Li2AgPb(110) [#216], thickness t = 9.4 Å by GGA-PBEsol → workfunction 4.03 eV
BiSbSeTe2, magnesium substitutional on bismuth (MgBi) in a sheet, 1-in-4 replacement by LDA (remark: doubtful) → workfunction 5.25 eV
delafossite CuRhO2(10-10) [#166], thickness t = 5.3 Å by SCAN → workfunction 5.06 eV
AgCu(110) [#129], thickness t = 5.9 Å by GGA-PBEsol (remark: doubtful: the k-mesh, or the interpolation on it, may be too coarse) → workfunction 4.65 eV
PdNiGeSi [Pmn21], (100) surface, 3.5 Å film by PW91 → workfunction 4.69 eV
SnScSbTe4, neutral tin-on-antimony antisite defect (SnSb) in a sheet, 28-atom supercell by GGA-PBE (remark: doubtful) → workfunction 4.40 eV
AuSn4, (001) film, roughly 10 Å in thickness, outermost Sn sites occupied by Bi by rev-vdW-DF2 → workfunction 3.99 eV
L12 NbCo3(111) [#221], thickness t = 6.2 Å by GGA-PBE → workfunction 4.87 eV
BaTl2 [P63/mmc], (10-10) surface, 9.1 Å film by vdW-DF-C09 → workfunction 3.74 eV
WSi3C4(11-20) [#156], thickness t = 7.8 Å by r²SCAN+SOC → workfunction 4.83 eV
VCoSi(110) [#216], thickness t = 3.8 Å by GGA-PBEsol → workfunction 4.45 eV
Ti2ZrCN2 [I4/mmm], (110) surface, 4.4 Å film by GGA-PBEsol → workfunction 2.76 eV
galena (PbS) [#225], (110) surface, thickness t = 10.4 Å by GGA-PBEsol (remark: doubtful) → workfunction 4.34 eV [measured: PbS (Fm-3m): work function 4.8 eV]
ordered NiGe0.5Si0.5(010) [#11], thickness t = 5.1 Å by GGA-PBE → workfunction 4.52 eV
TaS2 [#166], sheet, 4L by LDA+SOC → workfunction 5.38 eV [measured: TaS2 (P63/mmc): work function 5.6 eV]
Ni(111), thickness t = 6.1 Å by WC → workfunction 5.17 eV [measured: work function 5.2 eV ((111) face)]
Si5C3(010) [#8], thickness t = 4.8 Å by r²SCAN → workfunction 4.79 eV
WSi2, (001) film, roughly 12 Å in thickness, outermost Si sites occupied by As by RPBE → workfunction 4.68 eV
NbC, (001) film, roughly 11 Å in thickness, outermost Nb sites occupied by Mo by GGA-PBEsol → workfunction 4.39 eV
dhcp Al(0001) [#194], thickness t = 16.2 Å by PBE+D3 → workfunction 4.10 eV [measured: Al (fcc, Fm-3m): work function 4.08 eV]
Ta2NbCN2(010) [#38], thickness t = 18.2 Å by BLYP → workfunction 3.83 eV
Au, (110) film, about 13 Å thick, with Pt for the outermost Au by GGA-PBEsol → workfunction 5.26 eV
Si3CGe2(11-20) [#156], thickness t = 5.5 Å by GGA-PBEsol → workfunction 4.84 eV
TiWCN [P3m1], (11-20) surface, 5.7 Å film by GGA-PBEsol → workfunction 4.16 eV
VHfS4 [#10], sheet, 1-layer-thick film by r²SCAN+rVV10 → workfunction 6.15 eV
Cr, (001) film, about 10 Å thick, with Co for the outermost Cr by GGA-PBE → workfunction 4.39 eV
CsCl-type VFe(110), thickness t = 6.0 Å by LDA → workfunction 4.83 eV
TiTa(010) [#65], thickness t = 13.9 Å by GGA-PBEsol → workfunction 4.12 eV
C40 VSi2(0001), thickness t = 6.3 Å by LDA (remark: doubtful) → workfunction 4.59 eV [measured: VSi2 (P6222): work function 3.2 eV (298 K)]
Nb2CN(11-20) [#166], thickness t = 6.3 Å by GGA-PBEsol → workfunction 3.87 eV
CaV2As2(11-20) [#164], thickness t = 5.9 Å by GGA-PBE → workfunction 3.61 eV
NiCu2Al [P3m1], (11-20) surface, 8.0 Å film by GGA-PBE → workfunction 4.29 eV